Computed values

When monoclinic Pr$_4$Co$_2$Sn$_5$ (space group C2/m, no. 12) is calculated with DFT-r2SCAN (remark: 4f moments left out), the magnetic moment is 0.00 μB per atom.

When Nd3BiO6 (space group R-3) is calculated with Boltzmann equation in the hybrid HSE06, the HSE06 coherence fraction κ$_C$/(κ$_P$ + κ$_C$) at 300 K is 30.44 %, the max/min LTC anisotropy at 300 K (DFT-HSE06 + BTE) is 1.13, the lattice contribution to the thermal conductivity at 300 K, minimized over direction (Boltzmann equation, HSE06 hybrid functional) is 2.07 W/m-K, the mode-averaged phonon linewidth normalized by frequency at 300 K with the HSE06 hybrid functional is 5.3 % and the average lattice thermal conductivity at 300 K from the Boltzmann transport equation (HSE06) is 2.26 W/m-K.

When Ba₂CuTeO₆ (space group I4/mmm) is calculated with r2SCAN+U, the site magnetic moment (max.) is 0.72 Bohr magnetons, the magnetisation μ$_{0M}$ is 0.00 T and the magnetic energy difference ΔE = E$_{other}$ − E$_{FM}$ (lowest-energy other order) is -22 meV per magnetic atom.

We ran Boltzmann equation in r2SCAN+U on HfVO4 (space group C2/m) and found that its fraction of the lattice thermal conductivity from wave-like tunneling at 300 K in r2SCAN with a Hubbard U correction is 4.35 % and its r2SCAN+U average phonon linewidth-to-frequency ratio at 300 K is 2.3 %.

We ran DFT-r2SCAN on BaZn2Si2O7 (space group Cmcm) and found that its V/N is 14.0 Å^3/atom. Experimentally, BaZn2Si2O7 (Cmc21) has a volume of 13.93 Å³/atom (diffraction).

When monoclinic CaLaGa$_3$S$_7$ (space group P2$_1$, no. 4) is calculated with BSE on r2SCAN, the X-ray linear dichroism (XLD) at the sulfur K edge is 0.32 Mb and the redshift of the first sulfur K-edge peak from the conduction band onset by the Bethe-Salpeter equation is -2.2 eV.

When YInTe2 (space group R-3m) is calculated with r2SCAN+rVV10, the rigidity modulus is 22 GPa and the Young's modulus of elasticity is 54 GPa.

We ran DFT-r2SCAN on hexagonal Ba$_3$Sr$_3$Bi$_2$N$_2$ (space group P6$_3$/mmc, no. 194) and found that its clamped-ion permittivity ε$_∞$ computed with the r2SCAN functional is 9.38.

We ran r2SCANh on Bi2TeO6 (space group Cmce) and found that its calculated min. direct gap is 2.94 eV, its calculated fundamental gap including spin–orbit effects is 2.88 eV, its crystallographic density D$_x$ is 8.91 g cm⁻³ and its energy relative to competing phases is 7 meV per atom.

We ran AMSET without the carriers' screening of phonons (r2SCAN's bands fitted to HSE06's, with spin-orbit coupling) on double perovskite barium indium tantalate and found that its hole mobility at 900 K (AMSET) is 1 cm²/(V s), its peak thermoelectric power factor (PF) for holes calculated with AMSET at 900 K is 6.7 μW/(cm K²), its S (AMSET, p = 10¹⁹ cm⁻³, T = 900 K) is 660 μV/K, its dimensionless figure of merit at 900 K, optimized over hole concentration, for an assumed phonon thermal conductivity is 0.54, its second-best-axis μ$_p$ at 900 K computed with AMSET is 1 cm²/(V s) and its Fröhlich scattering rate for holes in the pristine material at 900 K is 1101.5 per ps.

We ran r2SCAN+rVV10 on monoclinic CdZn$_2$Se$_3$ (space group Cc, no. 9) and found that its max. AOFM for longitudinal acoustic waves is 8.65 10⁻¹⁵ s³/kg, its Brillouin figure (n⁷p²/ρv)_max is 22.1 10⁻⁹ m² s/kg, its orientation-averaged dn/dp is -3.83 10⁻³ per GPa and its highest photoelastic stress coefficient is 26.2 per TPa.

We ran Meep, on r2SCAN+U with the gap of HSE06 on tetragonal LuCu$_2$O$_4$ (space group I4$_1$/a, no. 88) and found that its wire-grid polarizer extinction ratio at 248 nm is 20.3 dB and its wire grid polarizer transmission (248 nm) is 46 %.

We ran DFT-r2SCAN on Sc3IrSi3 (space group C2/m) and found that its E$_{form}$ is -1.00 eV/atom.

We ran DFT-r2SCAN on the (001) surface of Sc5GeSe5 (space group C2/m) and found that its electron work function is 4.31 eV.

When the A15 niobium-germanium (221) surface is calculated with DFT-r2SCAN, the specific surface energy is 2.07 J m⁻².

We ran DFT-r2SCAN on Sc2InS (space group P63/mmc) (spin-orbit: if heavy) and found that its ω$_{ln}$ is 13.8 meV and its r2SCAN λ⟨ω²⟩ with spin-orbit correction where applied is 147 meV².

When orthorhombic MnIn$_2$F$_6$ (space group Imma, no. 74) is calculated with r2SCANh, the site magnetic moment (max.) is 4.21 Bohr magnetons, the magnetisation μ$_{0M}$ is 0.00 T and the magnetic energy difference ΔE = E$_{other}$ − E$_{FM}$ (lowest-energy other order) is -8 meV per magnetic atom.

We ran r2SCANh on monoclinic Na$_3$GeTe$_3$ (space group P2$_1$/c, no. 14) and found that its calculated bandgap energy is 2.22 eV.

We ran DFT-HSE06 on hexagonal CdTe (cadmium telluride) (space group P6$_3$mc, no. 186) and found that its phonon thermal conductivity along a at 300 K from the BTE with HSE06 force constants is 5.21 W/m-K, its lattice thermal conductivity along the b axis at 300 K from the Boltzmann transport equation with HSE06 is 5.21 W/m-K, its HSE06 lattice thermal conductivity κ$_{lat}$ in the c direction at 300 K from the phonon Boltzmann equation is 4.67 W/m-K, its phonon mean-free-path at a normalised accumulated thermal conductivity of 0.5 at 300 K (Peierls–Boltzmann equation, HSE06) is 177.6 nm, its average isotopically pure lattice thermal conductivity at 300 K (BTE, HSE06) is 5.10 W/m-K and its 4ph share of the total scattering rate of heat-carrying phonons at 300 K (HSE06 phonon BTE) is 21.8 %. When CdTe (F-43m) is measured, the thermal conductivity is 0.06 W/(cm K) (300 K). When CdTe (sphalerite, F-43m) is measured, the thermal conductivity is 5.85 W/(m K) (300 K).

When HfFe6Al6 (space group Immm) is calculated with r2SCAN+DMFT at 600 K with a fixed double counting, the resistivity change with the assumed scattering rate scaled by 0.1 is 8 %, the paramagnetic PF (DMFT, 600 K) is 0.0 μW/(cm K²) and the electronic contribution to the thermal conductivity of the paramagnetic phase at 600 K (DMFT) is 10.8 W/m-K.

We ran r2SCAN+rVV10 on hexagonal LiGaGe (space group P6$_3$mc, no. 186) and found that its V/N is 16.9 Å^3/atom. In experiments on LiGaGe (P63mc), the volume is 17.07 Å³/atom (diffraction).

We ran r2SCAN's bands with HSE06's correction to the gap (with spin-orbit coupling) on orthorhombic Ba$_2$Sc$_2$O$_5$ (space group Pbam, no. 55) (temperature: 300, carriers: electrons, doping: 19) and found that its calculated fundamental gap including spin–orbit effects is 4.17 eV.

When trigonal Ca$_3$Al$_3$TaSi$_2$O$_{14}$ (CTAS) (space group P321, no. 150) is calculated with DFT-r2SCAN, the a-axis lattice thermal conductivity at 300 K (r2SCAN, phonon BTE) is 1.61 W/m-K, the lattice thermal conductivity along the b axis at 300 K (BTE, r2SCAN) is 1.61 W/m-K, the c-axis κ$_{lat}$ at 300 K from first-principles Boltzmann transport (r²SCAN) is 1.93 W/m-K, the phonon mean free path at which the normalized cumulative κ$_L$ reaches 0.5 (BTE with r2SCAN, T = 300 K) is 1.8 nm, the Tr(κ$_L$)/3 of the isotopically pure material at 300 K (BTE, r2SCAN functional) is 1.73 W/m-K and the 4ph scattering rate Γ$_{4ph}$ normalised by the total rate for heat-carrying modes at 300 K (BTE with r2SCAN force constants) is 18.9 %.

We ran DFT-HSE06 on K2TiSi3O9 (space group R3) and found that its calculated bandgap energy is 5.35 eV.

We ran r2SCAN+rVV10 on hexagonal Lu$_3$CuGeSe$_7$ (space group P6$_3$, no. 173) and found that its crystallographic density D$_x$ is 7.53 g cm⁻³, its energy relative to competing phases is 39 meV per atom and its atomisation energy per atom is 4.79 eV/atom.

When the rhombohedral Ca$_4$IrO$_6$ (10-10) surface (space group R-3c, no. 167) is calculated with DFT-r2SCAN, the specific surface energy is 1.15 J m⁻².

We ran r2SCAN+rVV10 on GaSb (gallium antimonide) and found that its a-axis lattice thermal conductivity at 300 K (r2SCAN, phonon BTE) is 37.15 W/m-K, its lattice thermal conductivity along the b axis at 300 K (BTE, r2SCAN) is 37.15 W/m-K, its c-axis κ$_{lat}$ at 300 K from first-principles Boltzmann transport (r²SCAN) is 37.15 W/m-K, its phonon mean free path at which the normalized cumulative κ$_L$ reaches 0.5 (BTE with r2SCAN, T = 300 K) is 462.0 nm, its Tr(κ$_L$)/3 of the isotopically pure material at 300 K (BTE, r2SCAN functional) is 38.08 W/m-K and its 4ph scattering rate Γ$_{4ph}$ normalised by the total rate for heat-carrying modes at 300 K (BTE with r2SCAN force constants) is 22.0 %. In experiments on it, the thermal conductivity is 0.35 W/(cm K) (cubic, 298 K) and the thermal conductivity is 0.35 W/(cm K) (zincblende, 300 K).

When Ra3Sc2O5I2 (space group I4/mmm) is calculated with HSE06, with r2SCAN's spin-orbit correction, the calculated band gap energy E$_g$ of the photodiode material is 4.31 eV.

When orthorhombic SrPrAl$_3$O$_7$ (space group Cmm2, no. 35) is calculated with DFT-r2SCAN (remark: 4f moments left out), the magnetic moment is 0.00 μB per atom.

When trigonal SbTe (space group P-3m1, no. 164) is calculated with DFT-r2SCAN, the spin polarization of the current (negative for minority spin) is 0.00 %, the minimum plasma energy ħω_p over all directions is 0.29 eV, the intraband plasma frequency maximised over crystal directions is 0.52 eV, the ρλ along the best axis is 818.6 10⁻¹⁶ Ω m², the square root of the Fermi-surface average of v_F² is 4.01 10⁵ m/s and the a-axis plasma energy ħω_p is 0.52 eV.

When monoclinic Li$_3$AgGa (space group P2$_1$/m, no. 11) is calculated with DFT-r2SCAN, the magnetic moment is 0.00 μB per atom.

When the cubic Mn$_3$Fe$_{20}$B$_6$ (111) surface (space group Fm-3m, no. 225) is calculated with DFT-r2SCAN, the specific surface energy is 2.41 J m⁻².